DFT results

Formula; Symmetry; System; Theory; Result; measured
cubic BaSnO3; Pm-3m; -; WC; calculated band gap 0.28 eV; band gap 3.0 eV (cubic perovskite, indirect, approximate)
ruthenium cobalt nickel germanide (RuCoNiGe6); No. 156; +3.6% shear, axes [1-100] and [0001]; DFT-PBEsol; "density of electronic states g(E) within roughly 0.2 eV on either side of the Fermi level 0.452 states/eV per atom; energy relative to the unstrained structure 2.486 meV/atom; shear stress component 1.361 GPa"; -
yttrium gold nickel oxide (Y2AuNiO6); No. 14; -; PBE+U; formation enthalpy -2.35 eV per atom; -
1T-PtS2; -; -; HSE06@PBE; calculated band gap 0.64 eV; band gap 0.95 eV (layer-type structure)
Fe2Ni intermetallic; No. 164; -; PET-OMat-S (machine-learned potential); mean atomic volume 11.5 Å3/atom; -
lead tin titanium oxide (Pb2SnTiO6); No. 123; -; DFT-PBE; harmonic mean of the directional hole effective masses 0.454 m₀; -
Ga4Se3S; -; 2D form, both in-plane lattice constants changed by -0.5%; DFT-PBEsol; "energy relative to the unstrained structure 0.598 meV/atom; average in-plane stress (tensile positive) -0.500 N/m"; -
B3 AlP; -; (001) plane strained biaxially by -1%; GW (G0W0@PBE); calculated band gap 2.22 eV; unstrained AlP (F-43m): band gap 2.45 eV (300 K)
SrCo2As2; I4/mmm; -; SCAN; density of electronic states g(E) within roughly 0.2 eV on either side of the Fermi level 0.870 states/eV per atom; -
InGa3N4; Pm; -; SCAN; calculated lowest direct bandgap 1.278 eV; In0.25Ga0.75N (alloy, wurtzite, P63mc): band gap 2.71 eV (film, spectroscopic ellipsometry)
lead sulfide (PbS2); No. 140; (100) plane strained biaxially by -0.5%; SCAN; calculated lowest direct bandgap 0.993 eV; -
GaHfN2F; P-6m2; -; DFT-PBEsol; harmonic mean of the directional hole effective masses 0.262 m₀; -
Ni4SiPd3; No. 6; ferromagnetic (010) sheets with alternating magnetization; DFT-PBE; magnetic moment 0.00 Bohr magnetons per atom; -
tetragonal ZrO2; -; +2% [001] uniaxial strain, lateral dimensions fixed; DFT-PBE; calculated lowest direct bandgap 4.198 eV; ZrO2 (tetragonal, P42/nmc): smallest direct gap 5.87 eV (film, nanostructure, 5 nm layers in Al2O3 nanolaminate, Al2O3 absorption subtracted, optical transmission and reflection)
rock-salt MgS; Fm-3m; -0.5% uniaxial strain along [001]; DFT-PBEsol; "mass density 2.704 g/cm^3; mean nearest-neighbour distance 2.576 angstrom; minimum distance from S to its nearest neighbors 2.576 angstrom; distance from sulfur to the furthest atom in its first coordination sphere 2.592 angstrom; strain averaged over the two transverse directions 0.107 %"; unstrained MgS (cubic, Fm-3m): density 2.68 g/cm³ (theoretical density)
WMo2 intermetallic; No. 69; (100) plane strained biaxially by -2%; DFT-PBE; "density of electronic states g(E) within roughly 0.2 eV on either side of the Fermi level 0.552 states/eV per atom; Fermi-surface average of v_F 7.634 10⁵ m/s; energy relative to the unstrained structure 22.30 meV/atom; average in-plane stress (σ_xx + σ_yy)/2 (tensile > 0) -11.14 GPa"; -